Computed values

Calculations on a two-dimensional (2D) nanosheet of InGaSe₂ (indium gallium selenide) (parallel-stacked bilayer, Se on top of In) with PBE+D3(BJ) (remark: doubtful) yield an E_vac − E_CBM of 4.73 eV.

With HSE06@PBE, we obtain for PbSiC₂ [P6₃mc] a theoretical VBM–CBM gap of 1.07 eV.

Calculations on TaNbC₂ (tantalum niobium carbide) [P-6m2] with LDA yield a D(E) averaged from about 0.4 eV below to about 0.4 eV above EF of 0.743 states/eV per atom.

With r2SCAN, we obtain for CsVBr₃ (cesium vanadium bromide) [P6₃/mmc] (remark: not the ground state) a length of lattice vector a of 7.628 Å, a c-axis length of 6.485 Å, a ρ_calc of 4.305 g cm⁻³, an avg. NN distance rNN of 2.884 Å and a mean separation ⟨d⟩ between bromine and its 2 closest neighbors of 2.651 Å. As measured, it has a = 7.57, c = 6.32 Å (diffraction).

Calculations on LiBiTe2 [I41/amd] with r2SCAN yield a formation energy of -0.57 eV per atom.

With rev-vdW-DF2, we obtain for MoVTeSSe₂ [P3m1] (superlattice period 2 + 2) a net magnetic moment μ of 0.13 Bohr magnetons per atom.

Calculations on a two-dimensional (2D) nanosheet of cadmium dichloride with r2SCAN+D3(BJ) yield a length of lattice vector a of 3.828 Å, an avg. NN distance rNN of 2.645 Å and an out-of-plane distance between the outermost atoms of 2.906 Å.

With r2SCAN, we obtain for ideal beta-cristobalite silicon(IV) oxide an average volume per atom of 16.9 Å^3/atom. Experimentally, it has a volume of 15.04 Å³/atom (diffraction).